First-principles data

crystal; symmetry; case; expt.; theory; remark; atomic volume [Å3/atom]
CdPb4Te5; I4/m; -; -; r²SCAN; -; 34
Al3GaN4; P-43m; +0.75% (001) biaxial strain; -; vdW-DF2; -; 11
Ag3AuSc4; P4/mmm; -; -; HSE; -; 20
hafnium(IV) oxide; Pbca; -; volume = 11.04 Å³/atom (diffraction); PET-OMat-S (machine-learned potential); -; 13
In2GaAs2Sb; P1; -; -; GGA-PBEsol; doubtful: it relaxed to a cell whose proportions differ from the given one's by over 8%; 28
NbErSi; P4/nmm; -; -; PET-OMat-S (machine-learned potential); -; 20
β1-Cu3Al; Fm-3m; -1% uniaxial strain along [001]; -; r²SCAN; -; 12
CaNaRb2F6; Fm-3m; -; -; HISS; -; 18